Computed values

- AgTa<sub>2</sub>F<sub>12</sub> [P-1, No. 2], two-dimensional structure, 1 layer: rVV10 work function 8.9 eV
- BaO [P6<sub>3</sub>/mmc, No. 194], (10-10) face, 3.9 Å film: r²SCAN electron affinity 0.8 eV [experimental value: BaO (Fm-3m): electron affinity = 0.57 eV]
- ZnCdSi<sub>2</sub>As<sub>4</sub> [I-4, No. 82]: HSE06 mean electron mass 0.10 electron masses
- CdCu<sub>2</sub>SiSe<sub>2</sub>Te<sub>2</sub> [C2, No. 5], substitutional antimony impurity at the silicon site, 1 in 5: TM (remark: doubtful) net spin moment of the cell 0.499 μB, largest spin moment on one atom 0.065 μB
- InGa2Al2Sb5 [Cm], (010) surface, 8.8 Å film: optPBE-vdW electron affinity 4.1 eV
- MoSi [P4/nmm, No. 129], neutral silicon-site vacancy, 32-atom cell: r²SCAN density of states within about 0.4 eV of the Fermi level 0.375 states/eV per atom
- MoTa<sub>3</sub> [P2<sub>1</sub>/m, No. 11], (010) face, 9.2 Å film: r2SCAN+D3(BJ)+SOC work function 4.8 eV
- Ag<sub>3</sub>K<sub>3</sub>SbAs [R3m, No. 160]: DD-RSH-CAM theoretical band gap 2.1 eV
- CuNiZr<sub>2</sub> [P2<sub>1</sub>/m, No. 11], (001) face, 11.9 Å film: PBEsol work function 3.2 eV
- Ni<sub>2</sub>HfAs<sub>2</sub> [P-3m1, No. 164]: r²SCAN density of states within about 0.4 eV of the Fermi level 0.581 states/eV per atom
- La<sub>8</sub>As<sub>5</sub>S<sub>3</sub> [R-3m, No. 166], neutral lanthanum self-interstitial, 32-atom cell: r²SCAN (remark: doubtful: the result may have an error that comes from the set-up or the analysis) largest shift of a host atom 2.548 Å
- BaO<sub>3</sub> [Aea2, No. 41], (010) face, 14.3 Å film: TASK (remark: doubtful) theoretical smallest direct gap 3.852 eV
- Ag<sub>2</sub>Au [Immm, No. 71], (100) face, 7.1 Å film: HSE06 (remark: doubtful: it includes the strain energy of another functional's geometry) surface energy 1.0 J/m²
- NiCuLaGe<sub>2</sub> [P4/nmm, No. 129]: r²SCAN lattice constant a 4.217 Å, lattice constant c 9.851 Å, density 7.703 g/cm³, mean distance to the nearest neighbour 2.584 Å, shortest distance between two atoms 2.405 Å
- CoRuVMg [F-43m, No. 216]: r²SCAN lattice constant a 5.911 Å
- Ge<sub>3</sub>S<sub>2</sub>Se [P2<sub>1</sub>/m, No. 11], substitutional tellurium impurity at the sulfur site (site 2 of 2), 1 in 8: HISS theoretical widest gap near the Fermi level 0.827 eV, theoretical gap between filled and empty levels 0.827 eV
- KNbO3 [R-3], (10-11) surface, 9.1 Å film: AM05 (remark: doubtful: it includes the strain energy of another functional's geometry) surface energy 0.4 J/m²
- V<sub>2</sub>WTaS<sub>8</sub> [Pmm2, No. 25], substitutional iron impurity at the vanadium site (site 1 of 2), 1 in 4: PBEsol+DMFT largest lasting moment of a d shell in the paramagnet 0.600 μB, largest instantaneous moment of a d shell 1.847 μB
- SnSiS<sub>3</sub> [R3c, No. 161]: GW (G0W0@HSE06) theoretical band gap 1.8 eV
- SrN6 [Fddd], (010) surface, 8.6 Å film: HSE06 electron affinity 1.5 eV
- CoV<sub>8</sub> [I4/mmm, No. 139]: MACE-MPA-0 (machine-learned potential) bulk modulus 198 GPa
- U2Ni3Al [P63/mmc], (10-10) surface, 4.5 Å film: r²SCAN net moment 1.0 μB per atom
- CsCl<sub>2</sub> [I4/mmm, No. 139]: r2SCAN+SOC volume 39 Å³ per atom
- kagome-staircase V<sub>2</sub>Ni<sub>3</sub>O<sub>8</sub>, substitutional molybdenum impurity at the vanadium site, 1 in 4: r2SCAN+rVV10 net spin moment of the cell 11 μB, largest spin moment on one atom 1.629 μB
- In<sub>4</sub>Ag<sub>2</sub>RhBa [R-3m, No. 166], (11-20) face, 11.5 Å film: r2SCAN+SOC work function 3.7 eV
- GaIn<sub>3</sub>As<sub>4</sub> [Pm-3m, No. 221]: HSE06 energy of formation -0.1 eV per atom
- Nb<sub>5</sub>Ba<sub>2</sub>O<sub>9</sub> [P4/mmm, No. 123], substitutional tungsten impurity at the niobium site (5-fold site), 1 in 10: PBEsol substitution energy 1.9 eV
- GaInN<sub>2</sub> [Amm2, No. 38], neutral gallium-site vacancy (site 1 of 2), 32-atom cell: HSE06 theoretical widest gap near the Fermi level 0.880 eV, theoretical gap between filled and empty levels 0.880 eV, net spin moment of the cell 3 μB, largest spin moment on one atom 0.711 μB [experimental value: In0.5Ga0.5N (alloy, wurtzite, P63mc): band gap = 1.75 eV (film, 295 K, optical absorption)]
- Y2Fe3Al [P63/mmc], (10-10) surface, 4.5 Å film: PBEsol+SOC work function 3.0 eV
- Y<sub>3</sub>AsP<sub>2</sub>O<sub>12</sub> [C222, No. 21]: PBEsol (remark: doubtful) hole mass (harmonic mean over directions) 4.236 m_e
- SrTa2O6 [P-31m], (11-20) surface, 10.6 Å film: HISS electron affinity 2.7 eV
- Al<sub>2</sub>Sc<sub>6</sub>N [Fm-3m, No. 225], neutral hydrogen in an interstitial position, 36-atom cell, from the pure elements: optB88-vdW (remark: doubtful: it includes the strain energy of another functional's geometry) defect formation energy -0.8 eV